Computed values

BaAu2O2 (I41/amd), neutral H interstitial, 30-atom cell by r2SCAN meta-GGA -> cell spin magnetic moment 1 Bohr magnetons, maximum local spin moment 0.152 Bohr magnetons
MgHN (Ama2, no. 40) by rev-vdW-DF2 (remark: doubtful: it includes the strain energy of another functional's geometry) -> formation energy per atom -0.65 eV/atom
SrHOBr (C2/m, no. 12), (010) surface plane, 10.6 Å thick film by r2SCAN meta-GGA -> calculated bandgap energy 4.67 eV
Y<sub>2</sub>ZnAl (Amm2, no. 38), neutral Y self-interstitial (Y<sub>i</sub>), 24-atom cell, μ<sub>i</sub> = μ<sub>i</sub>(pure element) by PET-MAD-S 1.6 (machine-learned potential) -> E<sub>f</sub> 2.40 eV
TaCu<sub>3</sub> (P4/mmm, no. 123), neutral Cu-site vacancy (V<sub>Cu</sub>) (8-fold site), supercell of 32 atoms, under copper-rich conditions by HSE06 hybrid DFT (remark: doubtful: it includes the strain energy of another functional's geometry) -> E<sub>f</sub> 0.87 eV
A15 triniobium aluminide (Pm-3n, no. 223), Rh dopant on an Al site (Rh<sub>Al</sub>), substituted fraction x = 1/8 by r2SCAN meta-GGA -> density of states N(E) averaged over approximately E<sub>F</sub> ± 0.4 eV 1.081 states/eV per atom
Cd<sub>4</sub>Sn<sub>3</sub>GeAs<sub>8</sub> (I-4m2, no. 119) by WC (remark: doubtful: it includes the strain energy of another functional's geometry) -> formation energy per atom -0.02 eV/atom
WRu<sub>2</sub>Zn (P4/mmm, no. 123), (110) surface plane, 6.5 Å thick film by r2SCAN meta-GGA -> calculated bandgap energy 0.00 eV
ordered SnS<sub>1.2</sub>Se<sub>0.8</sub> (P-3m1, no. 164) by HISS -> calculated maximum gap around the Fermi energy 1.402 eV, calculated E<sub>LUMO</sub> − E<sub>HOMO</sub> 1.402 eV; vs measured: SnS1.2Se0.8 (alloy, P-3m1): optical gap = 1.71 eV (300 K, piezoreflectance)
ScAsTe (Pnma, no. 62), (010) surface plane, 9.7 Å thick film by r²SCAN+SOC -> work function 4.61 eV
Zr<sub>3</sub>Si<sub>2</sub>Ge (C2/c, no. 15) by mBEEF -> density of states N(E) averaged over approximately E<sub>F</sub> ± 0.4 eV 0.341 states/eV per atom
YMn8Fe4 (I4/mmm), neutral Mn vacancy (10-fold site), 26-atom cell, from the pure elements by HSE06 hybrid DFT (remark: doubtful: it includes the strain energy of another functional's geometry) -> E<sub>f</sub> 0.52 eV
iron oxybromide (FeOBr) (P2/c, no. 13), neutral Br-site vacancy (V<sub>Br</sub>), calculated in a cell of 24 atoms by HSE06 hybrid DFT (remark: doubtful) -> calculated maximum gap around the Fermi energy 1.101 eV
Ba<sub>2</sub>Sr<sub>3</sub>Pd (Immm, no. 71), (010) surface plane, 11.9 Å thick film by HSE12 -> density of states N(E) averaged over approximately E<sub>F</sub> ± 0.2 eV 0.711 states/eV per atom
HgZn<sub>3</sub>STe<sub>3</sub> (P3m1, no. 156), (11-20) surface plane, 4.2 Å thick film by HSE06 hybrid DFT -> ionization energy 6.12 eV
Ni3Bi2Te2, (001) film, about 12 Å thick (on the ordered crystal's own axes), with As for the outermost Bi by DFT (PBEsol) -> mean nearest-neighbour distance 2.512 Å, height difference Δz between the highest and lowest atoms 8.558 Å, distance from a substituent to the closest unsubstituted atom of the slab 2.468 Å